## cubic Au7Pd (Fm-3m)
r²SCAN results
energy of formation: -0.05 eV per atom

## orthorhombic AsBi3Sc4 (Cmmm)
r²SCAN+rVV10 results
energy of formation: -1.01 eV per atom

## tetragonal BaSe2Zn (P4_2/m)
r²SCAN+rVV10 results
energy of formation: -1.47 eV per atom

## hexagonal Ga3Ge2IrY3 (P-62m)
r²SCAN results
energy of formation: -0.90 eV per atom

## cubic Ni8PdS8 (Fm-3m)
r²SCAN results
energy of formation: -0.45 eV per atom

## BaTmAuTe3 (Cmcm)
r²SCAN+rVV10 results
energy of formation: -1.42 eV per atom

## hexagonal AgAl3Ge2La3 (P-62m)
r²SCAN results
energy of formation: -0.64 eV per atom

## orthorhombic MoNb6Ti (Cmmm)
r²SCAN results
energy of formation: -0.02 eV per atom

## monoclinic In5Pt2Ti4 (P2/m)
r²SCAN results
energy of formation: -0.50 eV per atom

## monoclinic Br3CeCl (C2/m)
r²SCAN+rVV10 results
energy of formation: -1.87 eV per atom

## cubic AuLi2Tl (F-43m)
r²SCAN results
energy of formation: -0.39 eV per atom

## tetragonal Br5CoCs3 (I4/mcm)
r²SCAN+U+rVV10 results
energy of formation: -1.64 eV per atom

## tetragonal F2KLi (P4/nmm)
r²SCAN results
energy of formation: -3.04 eV per atom

## cubic Mn2SnTi (Fm-3m)
r²SCAN results
energy of formation: -0.23 eV per atom

## triclinic H29I2Na5O24 (P-1)
r²SCAN+rVV10 results
energy of formation: -1.08 eV per atom

## Cu3SbS4 (P-43m)
r²SCAN results
energy of formation: -0.31 eV per atom
expt.: Cu3SbS4 (I-42m): formation enthalpy -248 kJ/mol (powder, 298 K, EMF)